Simulation summary

GaAlNSb (P3m1) was studied in MACE-MPA-0 (machine-learned potential), where its atomic volume equals 18.2 Å3/atom.

Within DFT (LDA), alpha-lead(II) oxide (P4/nmm) (biaxially strained by +1.5% in the (001) plane) is found to have a strain energy of 3.522 meV per atom and an average of the two in-plane principal stresses (tension taken as positive) of 1.965 GPa.

WMo₃S₈ (Pmm2) (+3.6% [100]/[010] shear strain) was studied in DFT-HSE06, where its calculated minimum vertical band gap equals 2.045 eV.

SnGeSe₂ (Pmc2₁) (lattice fixed to that of SnGeS₂) was studied in rev-vdW-DF2 (remark: doubtful: the gap is so narrow that the bands may be inverted), where its effective mass of electrons equals 0.16 m₀.

Experiment gives Bi (R-3m) a volume of 35.38 Å³/atom (diffraction). Within DFT-PBE, rhombohedral bismuth is found to have an atomic volume of 36.8 Å3/atom.

Measurements on InSb (F-43m) find a formation enthalpy of -30.5 kJ/mol. indium antimonide (Immm) was studied in PET-OMat-S (machine-learned potential), where its formation enthalpy equals 0.00 eV/atom.

Within DFT-PBE, a sheet of WTe2 (-0.5% biaxial strain in its plane) is found to have an EA of 3.56 eV.

Within PW91, Sc5In2N7 (C2/m) (-0.75% biaxial strain in the (001) plane) (remark: doubtful) is found to have a hole conductivity effective mass (directional harmonic mean) of 0.481 m₀.

CaMnSSe (Cm) (under uniaxial strain of -1.6% in the [100] direction) was studied in PET-OMat-S (machine-learned potential), where its strain energy equals 1.252 meV per atom and its uniaxial stress (+ tensile, − compressive) equals -1.192 GPa.

Cd₄N (Pm-3m) was studied in r²SCAN+rVV10, where its D(E_F) equals 0.429 states/eV per atom.

Ta₂Ru₃Ni₃ (Pmmm) was studied in PET-OMat-S (machine-learned potential), where its incompressibility equals 239 GPa.

SbGaPAs (Pm) was studied in DFT-PBE, where its average nearest-neighbor distance at the 4-coordinate Sb site equals 2.775 Å.

Ga₄TeSeS₂ (P3m1) (biaxially strained by -0.8% in the (0001) plane) was studied in r²SCAN+rVV10, where its calculated bandgap energy equals 0.71 eV.

AgHgI₂ (P3m1) was studied in DFT-PBEsol, where its calculated bandgap energy equals 0.00 eV.

CsCl-type osmium monosilicide (+1.5% [110]/[001] shear strain) was studied in MACE-MPA-0 (machine-learned potential) (remark: without LO-TO splitting), where its highest Γ-point phonon frequency equals 217 cm⁻¹.

Within PBEsol+D3(BJ), zinc-blende GaBi (F-43m) is found to have an incompressibility of 47 GPa.

Ba2TiSnO6 (P4/mmm) (-0.75% uniaxial strain along [100]) was studied in DFT-PBEsol (remark: doubtful), where its hole conductivity effective mass (directional harmonic mean) equals 1.089 m₀.

Within PBE+U, Gd₂W₃Si₄ (P2₁/c) is found to have a maximum site-projected spin moment of 6.900 μ_B.

As measured, YAlO3 (perovskite, Pnma) has a formation enthalpy of -1813.4 kJ/mol (298 K). yttrium orthoaluminate (Cm) was studied in RPBE (remark: doubtful: it includes the strain energy of another functional's geometry), where its formation enthalpy equals -2.85 eV/atom.

Within rigid-ion Morse (force field), Zn₂Sc₃AlO₈ (R-3m) (+2% biaxial strain in (0001), no Poisson relaxation) is found to have a strain energy of 10.94 meV per atom and an average of the two in-plane principal stresses (tension taken as positive) of 7.371 GPa.

Within MACE-MPA-0 (machine-learned potential), TaVCSn (Pmm2) (at a pressure of 10 GPa) is found to have an atomic volume of 15.9 Å3/atom.

TaVSe₅ (Pm) (at a pressure of 2 GPa) was studied in DFT-PBEsol, where its calculated bandgap energy equals 0.00 eV.

In experiments on unstrained CuScO2 (3-layer polytype, R-3m), the optical gap is 3.88 eV (powder, UV-vis absorption spectra). 2H-copper scandium oxide (P6₃/mmc) (biaxially strained by -2% in the (0001) plane) was studied in GW (G0W0 from PBE), where its calculated minimum vertical band gap equals 3.505 eV.

Within PET-MAD-S 1.6 (machine-learned potential), ZrTaSi₂ (Cmmm) is found to have an incompressibility of 132 GPa.

ZrVC2 (P4/mmm) (+3% biaxial strain in the (001) plane) was studied in DFT-r2SCAN, where its atomic volume equals 11.6 Å3/atom.

HZO (Pc) (biaxially strained by -0.5% in the (001) plane) was studied in DFT-PBEsol, where its calculated minimum vertical band gap equals 4.158 eV.

CdZnSe₂ (P3m1) was studied in Stillinger-Weber (force field), where its total-energy difference E − E_R3m equals 0.00 meV per atom.

CuGaBr₄ (C2/m) (under uniaxial strain of +1% in the [010] direction, other dimensions fixed) was studied in PBE+D3(BJ), where its average nearest-neighbour interatomic distance equals 2.555 Å, its minimum first-shell distance around Cu equals 2.623 Å and its d_max from Cu to its first coordination shell equals 2.658 Å.

Within DFT-PBE, GaAlAsSb (P3m1) (biaxially strained by -1.6% in the (0001) plane) is found to have a strain energy of 5.901 meV per atom and an average of the two in-plane principal stresses (tension taken as positive) of -2.217 GPa.

Within DFT (LDA), ScInN₂ (P4/mmm) (under uniaxial strain of +1% in the [110] direction, other dimensions fixed) is found to have a softest optical mode frequency at q = 0 (negative if unstable) of 141.0 cm⁻¹.

Pb₇SeTe₆ (C2/m) (biaxially strained by +1.6% in the (001) plane) was studied in PET-OMat-S (machine-learned potential), where its strain energy equals 2.969 meV per atom and its average of the two in-plane principal stresses (tension taken as positive) equals 0.863 GPa.

Within DFT-PBE, Cd₃HgSe₄ (Pm) is found to have an atomic volume of 30.1 Å3/atom.